Q: What does GGA-PBE give for monoclinic Co3Ni3Sn4TeS3 (Cm, No. 8) (-2.4% uniaxial strain along [010])?
A: The atomic volume is 16.7 Å³/atom.

Q: What does GGA-PBEsol give for theta-tantalum nitride (P-6m2, No. 187) (-4.5% biaxial strain in the (0001) plane)?
A: The atomic volume is 9.9 Å³/atom.
Experiment gives unstrained TaN (P-6m2) a volume of 10.78 Å³/atom (diffraction).